First-principles data

crystal, symmetry, system, method, remark, result, measured
Sr2AlO3H, I4mm, (110) plane strained biaxially by +3%, GGA-PBEsol, without LO-TO splitting, top zone-centre optical mode 852 cm-1, -
MgCdZn2S4, R3m, -, HSE, -, theoretical band gap Eg 2.9 eV, -
HfCuGa2, P4/mmm, -, BLYP, -, DOS near EF (about ±0.2 eV) 0.343 states/eV per atom; Fermi-surface average of vF 6.633 10⁵ m/s, -
AuBr3, P-1, under 1.5 GPa pressure, HSE06+D3, -, V/N 29 Å^3/atom, AuBr3 (P21/c) at ambient pressure: volume = 30.66 Å³/atom (diffraction)
Si5Ge, I-4m2, -, PET-MAD-S 1.6 (machine-learned potential), -, E_f 0.0 eV atom⁻¹, -
VIr, I41/amd, on the lattice of TaIr, r²SCAN, -, product of resistivity and electron mean free path in the ab plane 10.48 10⁻¹⁶ Ω m²; c-axis resistivity scaling figure of merit (ρ0λ) 11.07 10⁻¹⁶ Ω m², -
Ta4W2Ti3, P-3m1, -, r²SCAN, -, basal-plane resistivity due to electron-phonon scattering at room temperature 45.63 μΩ cm; c-axis electron-phonon resistivity at room temperature 54.16 μΩ cm; λ 0.954; conduction-electron mean free path at room temperature 1.850 nm, -
ordered CdS0.2Te0.8, R3m, under uniaxial strain of +1.6% in the [1-100] direction, r²SCAN, without LO-TO splitting, top zone-centre optical mode 267 cm-1, -
ε-Bi2O3, Pccn, -, MACE-MPA-0 (machine-learned potential), doubtful: it relaxed to a cell whose proportions differ from the given one's by over 8%, V/N 21 Å^3/atom, "volume = 17.62 Å³/atom (293 K, diffraction)"
HfZr2MoN4, P2/m, -, r²SCAN, -, D_calc 9.295 g cm⁻³; ⟨dNN⟩ 2.236 angstrom; length of lattice vector a 5.504 angstrom; lattice constant b 3.201 angstrom; lattice constant c 5.527 angstrom; lattice parameter β (conventional cell) 109.8 degrees, -
NiSnF6, R-3, -, vdW-DF-C09, doubtful: it relaxed to a cell whose proportions differ from the given one's by over 8%, highest spin magnetic moment among all atomic sites 1.662 μB, -
Ge3Si4C7, R3m, -, MACE-MPA-0 (machine-learned potential), -, shear modulus (VRH average) 134.2 GPa; E_VRH 326.0 GPa; elastic constant C11 384.1 GPa; elastic constant C12 112.5 GPa; elastic constant C13 66.65 GPa; elastic constant C33 454.9 GPa, -
ordered In0.75Al0.25Bi, R3m, constrained to the In3AlSb4 lattice, HSE, -, DOS near EF (about ±0.2 eV) 0.025 states/eV per atom, -
Y6WO12, R-3, under uniaxial strain of +1.2% in the [0001] direction, PET-MAD-S 1.6 (machine-learned potential), -, energy difference ΔE with respect to the unstrained lattice 1.252 meV/atom; uniaxial stress (tension positive) 2.461 GPa, -
GaAlAsSb, R3m, (0001) plane strained biaxially by -3%, LAK, -, energy difference ΔE with respect to the unstrained lattice 20.22 meV/atom; average in-plane stress (σxx + σyy)/2 (tensile > 0) -4.324 GPa, -
SiBiSe3, R-3, -, r²SCAN+D3(BJ), -, length of lattice vector a 6.794 angstrom; lattice constant c 20.52 angstrom; D_calc 5.758 g cm⁻³; ⟨dNN⟩ 2.423 angstrom, -
Li2CaMgBr4Cl2, P1, -, PET-MAD-S 1.6+D3(BJ) (machine-learned potential), -, V/N 24 Å^3/atom, -
TaB2, Pmmn, -, HSE, without LO-TO splitting, top zone-centre optical mode 737 cm-1, -
Ti3CoIr2Al6, Cmmm, -, HSE, -, E_f -0.7 eV atom⁻¹, -
ZrMnCoGe, F-43m, (001) plane strained biaxially by +1.5%, r²SCAN, -, theoretical minimum direct energy gap 0.417 eV, -
Sb3Se2, R-3m, (0001) plane strained biaxially by -2.4%, GAM, -, V/N 32 Å^3/atom, -
Na2H2Cl3F, Pm, -, HLE17, doubtful, direction-averaged hole mass mh (harmonic mean) 3.416 m0, -
MgGa2Se2STe, P1, -, GGA-PBEsol, -, V/N 26 Å^3/atom, -
ZrPd2Au, Fmmm, -, GGA-PBEsol, -, V/N 16 Å^3/atom, -